In the lab, MnPd2Sb (Fm-3m) shows an ordered moment of 4.4 μB (for Mn, magnetic and neutron diffraction study). With GGA-PBE, we obtain for MnPd2Sb (manganese palladium antimonide) (P4/mmm) (P4/mmm ordering, 67% unlike pairs) a near-Fermi-level density of states (DOS, window half-width ≈ 0.4 eV) of 0.657 states/eV per atom, a spin polarisation near the Fermi level of -8.14 %, a maximum local spin moment of 3.980 Bohr magnetons and a ΔE relative to the Fm-3m configuration of 50.59 meV/atom.
With GFN1-xTB (tight binding), we obtain for TaTi3Se8 (tantalum titanium selenide) (P-3m1) (remark: doubtful: it relaxed to a cell whose proportions differ from the given one's by over 8%) a near-Fermi-level density of states (DOS, window half-width ≈ 0.4 eV) of 0.888 states/eV per atom.
With GGA-PBE, we obtain for Hf3Co4Ni2Si6 (hafnium cobalt nickel silicide) (C2/m) a near-Fermi-level density of states (DOS, window half-width ≈ 0.4 eV) of 0.609 states/eV per atom.
With r²SCAN, we obtain for VAsBr (Cmmm) (at 2 gigapascals) a near-Fermi-level density of states (DOS, window half-width ≈ 0.4 eV) of 0.480 states/eV per atom, a spin polarisation near the Fermi level of 10.40 % and a maximum local spin moment of 1.905 Bohr magnetons.
With SCAN, we obtain for Ge3C (Cm) a near-Fermi-level density of states (DOS, window half-width ≈ 0.4 eV) of 0.139 states/eV per atom.
With LDA, we obtain for a nanosheet of ZnO (zinc oxide) (lattice parameters set to NiO values) a near-Fermi-level density of states (DOS, window half-width ≈ 0.4 eV) of 0.163 states/eV per atom.
With PW91, we obtain for Hf6CoNi3Si6 (hafnium cobalt nickel silicide) (Cm) (biaxially strained by -1.5% in the (001) plane) a near-Fermi-level density of states (DOS, window half-width ≈ 0.4 eV) of 0.541 states/eV per atom.
With r²SCAN, we obtain for NbZrSi2O8 (I-4m2) a near-Fermi-level density of states (DOS, window half-width ≈ 0.4 eV) of 0.219 states/eV per atom.
With LDA, we obtain for CdSn3Cu2O6 (cadmium tin copper oxide) (P4mm) a near-Fermi-level density of states (DOS, window half-width ≈ 0.4 eV) of 0.249 states/eV per atom and a spin polarisation near the Fermi level of -4.29 %.
As measured, unstrained Mn3SnN (T1 tetragonal (c/a > 1)) has an ordered moment of 3.5 μB (for Mn, Mn(III) site, approximate, preliminary data, neutron diffraction). Calculations on Mn3SnN (manganese tin nitride) (R-3m) (+2.4% biaxial strain in (0001), no Poisson relaxation) with optB88-vdW yield a near-Fermi-level density of states (DOS, window half-width ≈ 0.4 eV) of 0.700 states/eV per atom and a maximum local spin moment of 2.721 Bohr magnetons.
Calculations on Ti8Si5Ge3 (C2/m) with r²SCAN (remark: doubtful: the average over energy may be far from the value at the Fermi level itself, and can even change the other way) yield a near-Fermi-level density of states (DOS, window half-width ≈ 0.4 eV) of 0.526 states/eV per atom.
With r²SCAN, we obtain for intermetallic Fe3Co2Cu7 (P-4m2) a near-Fermi-level density of states (DOS, window half-width ≈ 0.4 eV) of 0.696 states/eV per atom, a spin polarisation near the Fermi level of -64.52 % and a maximum local spin moment of 3.000 Bohr magnetons.
With r²SCAN, we obtain for TiMn2 Laves phase a near-Fermi-level density of states (DOS, window half-width ≈ 0.4 eV) of 1.152 states/eV per atom.
With LDA, we obtain for TiNb3Si2C6 (P3m1) a near-Fermi-level density of states (DOS, window half-width ≈ 0.4 eV) of 0.310 states/eV per atom.
With r²SCAN, we obtain for Nb3W3C5 (niobium tungsten carbide) (Cm) (biaxially strained by -1.6% in the (001) plane) a near-Fermi-level density of states (DOS, window half-width ≈ 0.4 eV) of 0.411 states/eV per atom, a strain energy of 8.218 meV/atom and a mean biaxial stress (tension positive) of -6.987 GPa.
Calculations on ZrTaC2 (zirconium tantalum carbide) (R-3m) with r²SCAN yield a near-Fermi-level density of states (DOS, window half-width ≈ 0.4 eV) of 0.268 states/eV per atom.
With rev-vdW-DF2, we obtain for Nb5C6 (niobium carbide) (P63/mcm) (lattice parameters set to Nb5N6 values) a near-Fermi-level density of states (DOS, window half-width ≈ 0.4 eV) of 0.390 states/eV per atom.
With r²SCAN, we obtain for NbSiC2 (Pm) (biaxially strained by +2.4% in the (001) plane) a near-Fermi-level density of states (DOS, window half-width ≈ 0.4 eV) of 0.305 states/eV per atom, a strain energy of 13.21 meV/atom and a mean biaxial stress (tension positive) of 7.359 GPa.
Calculations on KIr4O8 (potassium iridium oxide) (I4/m) (under uniaxial strain of -1% in the [001] direction) with GGA-PBE (remark: doubtful: the average over energy may be far from the value at the Fermi level itself, and can even change the other way) yield a near-Fermi-level density of states (DOS, window half-width ≈ 0.4 eV) of 0.537 states/eV per atom.
Calculations on Au3Ag4In5 (Cm) (-2.25% biaxial strain in the (010) plane) with GGA-PBEsol yield a near-Fermi-level density of states (DOS, window half-width ≈ 0.4 eV) of 0.281 states/eV per atom and a mean biaxial stress (tension positive) of -3.561 GPa.
With GGA-PBE, we obtain for TaPBr (P-3m1) a near-Fermi-level density of states (DOS, window half-width ≈ 0.4 eV) of 0.429 states/eV per atom.
With GGA-PBE, we obtain for intermetallic Nb4Co7Cu (P2/m) (under uniaxial strain of +1.5% in the [001] direction) a near-Fermi-level density of states (DOS, window half-width ≈ 0.4 eV) of 1.534 states/eV per atom, a strain energy of 2.040 meV/atom and a uniaxial stress (tension positive) of 3.324 GPa.
Calculations on K3W4O12 (potassium tungsten oxide) (Im-3m) (at 4 gigapascals) with GGA-PBEsol yield a near-Fermi-level density of states (DOS, window half-width ≈ 0.4 eV) of 0.170 states/eV per atom.
With GGA-PBE, we obtain for intermetallic HfZrVRe3 (P63mc) (+3% biaxial strain in (0001), no Poisson relaxation) a near-Fermi-level density of states (DOS, window half-width ≈ 0.4 eV) of 0.808 states/eV per atom, a strain energy of 50.09 meV/atom and a mean biaxial stress (tension positive) of 14.64 GPa.
With GGA-PBE, we obtain for ordered W0.375Mo0.625N (Cm) (+3% biaxial strain in (001), no Poisson relaxation) a near-Fermi-level density of states (DOS, window half-width ≈ 0.4 eV) of 0.388 states/eV per atom, a strain energy of 35.28 meV/atom and a mean biaxial stress (tension positive) of 17.25 GPa.
With r2SCAN+rVV10, we obtain for PdSbI (Pca21) (-4.5% biaxial strain in the (001) plane) a near-Fermi-level density of states (DOS, window half-width ≈ 0.4 eV) of 0.450 states/eV per atom.
Calculations on Mo5B2Si T2 phase (biaxially strained by -2.4% in the (001) plane) with r2SCAN+SOC yield a near-Fermi-level density of states (DOS, window half-width ≈ 0.4 eV) of 0.564 states/eV per atom.
With GGA-PBE, we obtain for Zr2CN (P4mm) a near-Fermi-level density of states (DOS, window half-width ≈ 0.4 eV) of 0.260 states/eV per atom.
With GFN1-xTB (tight binding), we obtain for Ge2Si5C5 (P3m1) (at 0.5 GPa) (remark: doubtful: it relaxed to a cell whose proportions differ from the given one's by over 8%) a near-Fermi-level density of states (DOS, window half-width ≈ 0.4 eV) of 0.238 states/eV per atom.
Calculations on MoW2S9 (molybdenum tungsten sulfide) (Cmmm) (at 1 gigapascals) with GGA-PBE yield a near-Fermi-level density of states (DOS, window half-width ≈ 0.4 eV) of 0.639 states/eV per atom.
With LDA, we obtain for FeNi2Se4 (Fd-3m) (on the lattice of FeNi2S4) a near-Fermi-level density of states (DOS, window half-width ≈ 0.4 eV) of 0.404 states/eV per atom.
With GGA-PBEsol, we obtain for intermetallic Ti2CrMoAl12 (P4/mmm) ([100] axis strained by +2.25%, remaining dimensions unchanged) a near-Fermi-level density of states (DOS, window half-width ≈ 0.4 eV) of 0.435 states/eV per atom, a spin polarisation near the Fermi level of -0.15 %, a maximum local spin moment of 1.809 Bohr magnetons, a strain energy of 4.494 meV/atom and a uniaxial stress (tension positive) of 4.457 GPa.